PBE0@PBE gives AlIn₂P₂As (Imm2) a calculated band gap of 2.42 eV.

PBE gives 4H diamond (C) (P6₃/mmc) a calculated band gap of 4.53 eV. Measurements on C (diamond, Fd-3m) find a band gap of 5.47 eV (undoped).

PBE predicts that cubic Hf₃N₄ has a calculated band gap of 1.03 eV. Experimentally, it has a band gap of 1.8 eV (at an unstated temperature, by x-ray absorption and emission).

PBE0@PBE predicts that CdMgSTe (R3m) (+0.5% (11-20) biaxial strain) has a calculated band gap of 2.07 eV.

r²SCAN+D3(BJ) predicts that MoNbS₄ (P-3m1) (-0.8% (0001) biaxial strain) has a calculated band gap of 0.00 eV.

HSE06@PBE gives SnCs₂Br₃I₃ (Fmm2) a calculated band gap of 1.33 eV. As measured, SnCs2Br3I3 (cubic, Fm-3m) has a band gap of 1.43 eV.

PBE gives RuMn₃Ge₄ (R3) (under 4 GPa pressure) a calculated band gap of 0.00 eV.

PBEsol gives ordered In₀.₅Ga₀.₅P (Fdd2) a calculated band gap of 1.10 eV. Experiment gives In0.5Ga0.5P (phase not stated) a band gap of 1.8 eV.

LDA predicts that HgCdSeTe (Pmm2) (-4.5% biaxial strain in the (010) plane, other dimensions held) has a calculated band gap of 0.00 eV.

PBE+D3(BJ) gives V₃S₄Se₂ (P-3m1) (constrained to the Sn₃S₄Se₂ lattice) a calculated band gap of 0.00 eV.

HSE06 predicts that SnPbSSe (P-6m2) (under 1 GPa pressure) has a calculated band gap of 0.41 eV.

PBEsol predicts that HfSr₂SiO₆ (Fm-3m) has a calculated band gap of 4.29 eV.

GLLB-SC predicts that MgZn5S6 (Cm) has a calculated band gap of 3.77 eV.

r²SCAN gives NbKH₃ (Pm-3m) a calculated band gap of 0.00 eV.

HSEsol gives Ti₃SiO₈ (C2/m) (-1% (001) biaxial strain) a calculated band gap of 2.98 eV.

LDA gives CdZnTe2 (R3m) a calculated band gap of 0.78 eV.